Task: estimate the r2SCAN result for SrBaSi (P4₂/mmc).
Answer: E_f -0.4 eV per atom

Task: estimate the HSE06 result for Ti4C2SSe (P-6m2).
Answer: E_f -1.3 eV per atom

Q: What does PBEsol give for ordered Cd₀.₂Mg₀.₆Zn₀.₂S₀.₂Te₀.₈ (Cm)?
A: The E_f is -0.7 eV per atom.

Task: estimate the MACE-MPA-0 (machine-learned potential) result for ordered Mg₀.₇₅Zn₀.₂₅S₀.₇₅Se₀.₂₅ (P3m1).
Answer: E_f -1.2 eV per atom

Q: What does SCAN+rVV10 give for ordered Cs₁.₅Rb₀.₅N₃Br (P4)?
A: The E_f is -0.9 eV per atom.

Q: What does PBEsol give for Sn₄CdSe₅ (I4/m)?
A: The E_f is -0.4 eV per atom.

Q: What does rVV10 give for InSbTe₄ (C2/m) (remark: doubtful: it includes the strain energy of another functional's geometry)?
A: The E_f is 0.0 eV per atom.

Task: estimate the r2SCAN+D3(BJ) result for BaLa (Cmmm).
Answer: E_f 0.2 eV per atom

Q: What does HSE06 give for Ga₂Al₂BN₅ (Imm2)?
A: The E_f is -0.9 eV per atom.

Q: What does optPBE-vdW give for β-silver aluminium oxide?
A: The E_f is -2.1 eV per atom.

Q: What does rev-vdW-DF2 give for Sc₄AgAl₃ (Pmmm)?
A: The E_f is -0.4 eV per atom.

Task: estimate the r2SCAN result for Sn₂OFBr (Cmme).
Answer: E_f -1.5 eV per atom

Q: What does SevenNet-l3i5 (machine-learned potential) give for Cd₂ZnS₂Te (I4̄m2)?
A: The E_f is -0.6 eV per atom.

Q: What does MACE-MPA-0 (machine-learned potential) give for LaRhPt (Imma)?
A: The E_f is -0.9 eV per atom.

Q: What does PBEsol give for HfZrNbN₂ (R3m)?
A: The E_f is -1.5 eV per atom.

Q: What does SevenNet-0 (machine-learned potential) give for Ti₃Ir₂NiGa₂Al (Amm2)?
A: The E_f is -0.8 eV per atom.

Q: What does r2SCAN+SOC give for BeZn₄Se₃Te₂ (Imm2)?
A: The E_f is -0.7 eV per atom.

Task: estimate the TPSS result for CoRuAg (I4mm) (remark: doubtful: it includes the strain energy of another functional's geometry).
Answer: E_f 0.4 eV per atom

Q: What does LDA give for ordered Zr₀.₅Ti₀.₅Se₂ (P2/m)?
A: The E_f is -1.2 eV per atom.

Task: estimate the WC result for Cu2YGaSe4 (I-42m) (remark: doubtful: it includes the strain energy of another functional's geometry).
Answer: E_f -0.7 eV per atom

Task: estimate the AM05 result for Ta₂MoCB₂ (Pm) (remark: doubtful: it includes the strain energy of another functional's geometry).
Answer: E_f -0.3 eV per atom

Q: What does SCAN+rVV10 give for lead titanium oxide (Imma)?
A: The E_f is -2.5 eV per atom.
Measurements on PbTiO3 (macedonite, P4mm) find a formation enthalpy of -1198.7 kJ/mol (298.15 K).

Task: estimate the r2SCAN result for Cu₂MnGeSe₃Te (Cm).
Answer: E_f -0.4 eV per atom

Task: estimate the BEEF-vdW result for Pd₂In (R3m).
Answer: E_f -0.2 eV per atom
When Pd2In (Pnma) is measured, the formation enthalpy is -181.2 kJ/mol (powder, 320 K, liquid-tin solution calorimetry).